Computed values

GGA-PBE run on wurtzite zinc selenide (P6₃mc), +1% biaxial strain in the (0001) plane (remark: without LO-TO splitting) finished: highest-frequency Γ mode without LO–TO splitting = 202 cm-1 [measured: unstrained ZnSe (zinc blende, F-43m): highest zone-centre phonon = 205 cm⁻¹ (powder, 300 K, Raman scattering)]
r2SCAN meta-GGA run on cubic O₃PbV (Pm-3m), at 12 GPa finished: N(E) within ~0.2 eV of EF = 0.283 states/eV per atom, spin polarisation near the Fermi level = 98.98 %
GGA-PBEsol run on wurtzite silicon carbide, -0.5% uniaxial strain along [0001] finished: effective mass of electrons = 0.35 m_0 [measured: unstrained SiC (α, wurtzite, P63mc): electron mass = 0.6 m_e]
GGA-PBEsol run on ordered NiAl₀.₇₅In₀.₂₅ (Im-3m) finished: VRH Poisson's ratio = 0.321, longitudinal wave velocity of the polycrystalline aggregate = 5.971 km/s, transverse sound velocity vt of the polycrystalline aggregate = 3.063 km/s, Debye temperature from elastic constants = 438.8 K
r2SCAN+D3(BJ) run on ordered SnS₁.₅Se₀.₅ (P3m1) (remark: doubtful) finished: N(E) within ~0.2 eV of EF = 0.083 states/eV per atom
GGA-PBEsol run on LuYNi4Si4 (C2/m) finished: calculated band gap Eg = 0.00 eV
r2SCAN meta-GGA run on Ge₉Si₂Sn (Cm) finished: shortest bond length from Sn to its first coordination sphere = 2.574 angstrom, first-shell Sn bond distance (max.) = 2.605 angstrom
HSE06@PBE run on 4H-zinc sulfide (P6₃mc), -1.6% biaxial strain in the (0001) plane finished: calculated lowest direct band-gap energy E_dir = 3.458 eV [measured: unstrained ZnS (4H, P63mc): band gap = 3.85 eV]
GGA-PBEsol run on Cd₃Ga₂Pt₃ (Pmm2) finished: N(E) within ~0.2 eV of EF = 0.324 states/eV per atom
GGA-PBEsol run on Ge₃Si₃TaW₂ (I4mm) finished: calculated band gap Eg = 0.00 eV
GFN1-xTB (tight binding) run on ordered CuI₀.₂₅Cl₀.₇₅ (P-43m), -3% biaxial strain in the (111) plane finished: calculated band gap Eg = 1.78 eV
GGA-PBEsol run on BaO₆SrZr₂ (Amm2), +3.6% biaxial strain in the (001) plane, other dimensions held (remark: doubtful) finished: effective mass of electrons = 0.61 m_0